With r2SCAN, we obtain for antifluorite lithium telluride (P = 2 GPa) a volume of 21.6 Å³/atom. Experimentally, Li2Te (Fm-3m) at ambient pressure has a volume of 22.93 Å³/atom (diffraction).
Calculations on YScN2 (Imma) with PBEsol yield a formation energy of -1.92 eV/atom.
With MACE-MPA-0 (machine-learned potential), we obtain for ZnTe (F-43m) a volume of 29.9 Å³/atom. Experimentally, it has a volume of 28.08 Å³/atom (diffraction).
Calculations on WMoO6 (Pc) (+3.6% shear strain between [001] and [010]) with HSE06@PBE yield a theoretical smallest direct gap of 3.348 eV.
With r2SCAN+rVV10, we obtain for La₂Si₂O₇ (lanthanum disilicate) (Fd3̄m) (-1.6% [001] uniaxial strain) a lowest optical phonon at the zone centre (negative if imaginary) of 40.66 cm⁻¹.
Calculations on Ga₂AlPAs₂ (Pm) (ε_biax = +1% in the (001) plane) with PBEsol yield an electron effective mass of 0.16 m_e.
Calculations on LiPC₂O₆ (R32) (lattice parameters set to LiFeC₂O₆ values) with PBE yield a theoretical smallest direct gap of 2.764 eV.
With PBEsol, we obtain for Li₂NbSe₂ (P4̄m2) a volume of 20.1 Å³/atom.
With PBEsol, we obtain for Li₆CoSb₂ (P6̄2m) a spin polarisation near the Fermi level of -48.20 % and a largest spin moment on one atom of 1.346 μB.
Calculations on TiMoN₂ (P3m1) with PBE yield a magnetic moment of 0.05 μB/atom.
Calculations on PbSrTi₂O₆ (Fm3̄m) with PBEsol yield a density of 6.775 g/cm³, a mean distance to the nearest neighbour of 2.115 Å, a lattice constant a of 7.814 Å and a mean distance from the Pb site to its 12 nearest neighbours of 2.763 Å.
With TPSS, we obtain for fcc potassium metal a density of states within about 0.2 eV of the Fermi level of 0.760 states/eV per atom and a mean Fermi velocity of 8.103 10⁵ m/s.
With PBE, we obtain for HgPtO₂ (R3̄m) a theoretical band gap of 0.00 eV.
With r2SCAN, we obtain for HfCr3N4 (Pm-3m) (remark: not the ground state) a density of states within about 0.2 eV of the Fermi level of 0.202 states/eV per atom, a spin polarisation near the Fermi level of 17.92 %, a shear modulus (Hill average) of 185.3 GPa, a Young's modulus (Hill average) of 448.8 GPa, an elastic constant C11 of 556.5 GPa and an elastic constant C12 of 109.7 GPa.
With PBE+D3, we obtain for a 2D slab of Al₂BN₃ (+2% in-plane biaxial strain) (remark: without LO-TO splitting) a highest zone-center phonon of 1029 cm-1.
Calculations on SnTa₂CGe₂ (P3m1) with LDA yield a density of states within about 0.2 eV of the Fermi level of 0.533 states/eV per atom.